Simulation summary

* CsCu3S2 [#12]: r²SCAN+rVV10 formation energy -0.63 eV/atom
* Y3NiAl4 [Im-3m]: LDA volume 19.9 Å³/atom
* Ti3Ni2Ga [#123]: r2SCAN density of states within about 0.2 eV of the Fermi level 0.995 states/eV per atom
* ZnTe [P6422], +2.4% biaxial strain in the (11-20) plane: DD-r²SCANH calculated band gap 1.32 eV [experiment: unstrained ZnTe (F-43m): band gap 2.26 eV]